A V(Au)^{0} center (next to 6 Au and 6 Pt) in tetragonal Pt4Au5 (space group I4/mmm, #139) (calculated in a cell of 27 atoms) was studied in SG4, where its mean density of states in a window of roughly ±0.4 eV centred on E_F equals 0.908 states/eV per atom.
O substituting for F in KPF6 (space group R-3) (16.7% O) was studied in CAM-B3LYP (remark: doubtful), where its calculated width of the largest electronic gap close to E_F equals 7.169 eV.
Within DFT (r2SCAN), a free-standing 2D crystal of monoclinic ReOF2 (space group C2/m, #12) (thickness 1 layer) (remark: doubtful) is found to have a WF of 7.16 eV.
orthorhombic HfNbN2 (space group Pbcm, #57) was studied in MACE-MPA-0 (machine-learned potential) (remark: without LO-TO splitting), where its ω_max(Γ) equals 624 cm^-1.
Experimentally, Fe2TlSe2 (I4/mmm) has a = 3.89, c = 14 Å. tetragonal Fe2TlSe2 (space group I4/mmm, #139) was studied in DFT (r2SCAN) (remark: doubtful: the cell's symmetry or starting geometry may have kept it from a lower structure), where its lattice parameter a equals 3.836 Å and its lattice parameter c equals 14.72 Å.
When bulk BaMgBiF (LaOAgS-type (1111) tetragonal, P4/nmm) is measured, the band gap is 0.9 eV (powder, diffuse reflectance). Within hybrid DFT (HSE06), the tetragonal BaMgBiF(100) surface (space group P4/nmm, #129) (11.6 Å slab) is found to have a calculated direct gap E_g,dir of 1.167 eV.
Experimentally, undoped LuVO4 (I41/amd) has a band gap of 3.76 eV (optical absorption). An Ag(Lu) center in zircon-type LuVO4 (space group I41/amd, #141) (1 out of 6) was studied in DD-r²SCANH, where its calculated width of the largest electronic gap close to E_F equals 2.432 eV, its calculated gap between the highest occupied and lowest unoccupied levels equals 0.000 eV, its total magnetic moment per cell equals 2 μB and its largest local magnetic moment (spin contribution) equals 0.683 μB.
Ba2Sr4N3H3 (space group C2/m) was studied in DFT (r2SCAN) (remark: doubtful), where its hole effective mass (harmonic mean over directions) equals 1.905 m0.
A V(W)^{0} center in monoclinic WTiSiGe3 (space group C2, #5) (relative to the pure elements, supercell of 36 atoms) was studied in PET-OMat-S (machine-learned potential), where its ΔE_f equals 1.51 eV.
Within DFT (PBEsol), a neutral Ga-on-In antisite (site 1 of 3) in In3Ga4PAs6 (space group R3m) (42-atom cell, from the pure elements) (remark: doubtful: it relaxed to a cell whose proportions differ from the given one's by over 8%) is found to have a ΔE_f of -0.42 eV.
A V(K)^{0} center (next to 4 F and 2 H) in tetragonal K3H2F (space group I4/mmm, #139) (relative to the pure elements, supercell of 30 atoms) was studied in r²SCAN+rVV10, where its ΔE_f equals 3.63 eV.
rhombohedral SnSi4C5 (space group R3m, #160) was studied in WC, where its calculated width of the largest electronic gap close to E_F equals 0.792 eV and its calculated gap between the highest occupied and lowest unoccupied levels equals 0.792 eV.
Within DFT (PBEsol), LiCu2TaSe3S (space group Cm) is found to have a bulk modulus K of 23 GPa.
A neutral O vacancy (next to 2 Nb) in Ba3MnNb2O9 (space group P-3m1) (30-atom cell) was studied in vdW-DF2 (remark: doubtful: the moment doesn't fit the electron count, so bands are partly filled on this k-mesh), where its total magnetic moment per cell equals 8.884 μB and its largest local magnetic moment (spin contribution) equals 4.267 μB.
Within r²SCAN+SOC, the tetragonal Pd3Au(100) surface (space group I4/mmm, #139) (3.9 Å slab) is found to have a WF of 5.18 eV.
GdLa2O3 (space group P-3m1) was studied in DFT (PBEsol), where its E_form equals -2.96 eV/atom.
Within PET-MAD-S 1.6 (machine-learned potential), Ti5Sb (space group Cmmm) is found to have a V/N of 17.8 A^3/atom.
Within HSE12, an Ag(Cu) center in tetragonal Mg4AuCu (space group I422, #97) (1 out of 4) is found to have a mean density of states in a window of roughly ±0.4 eV centred on E_F of 0.290 states/eV per atom.
Within DFT (PBEsol), the hexagonal GdCuCd(10-10) surface (space group P-62m, #189) (6.4 Å slab) is found to have a specific surface energy of 1.39 J m-2.
A Zr(Al)^{0} center (site 2 of 2) in tetragonal Hf12ZrAl3 (space group P4/mmm, #123) (relative to the pure elements, supercell of 32 atoms) was studied in PET-MAD-S 1.6 (machine-learned potential), where its ΔE_f equals 1.72 eV.
A neutral Br vacancy (site 2 of 2) in Sc7NiBr12 (space group R-3) (40-atom cell) was studied in r²SCAN0 (remark: doubtful), where its calculated width of the largest electronic gap close to E_F equals 2.065 eV and its calculated gap between the highest occupied and lowest unoccupied levels equals 2.065 eV.
orthorhombic KLi2As (space group Pmmn, #59) was studied in MACE-MPA-0 (machine-learned potential), where its bulk modulus K equals 24 GPa.
A Ni(Pt) center (11-fold site) in tetragonal Pt5SnP (space group P4/mmm, #123) (1 out of 20) was studied in hybrid DFT (HSE06), where its substitutional energy equals 0.14 eV.
A V(Pb)^{0} center (next to 3 S and 2 Te) in monoclinic Pb6S4SeTe (space group Cm, #8) (calculated in a cell of 36 atoms) was studied in DSH, where its calculated width of the largest electronic gap close to E_F equals 1.263 eV and its calculated gap between the highest occupied and lowest unoccupied levels equals 1.263 eV.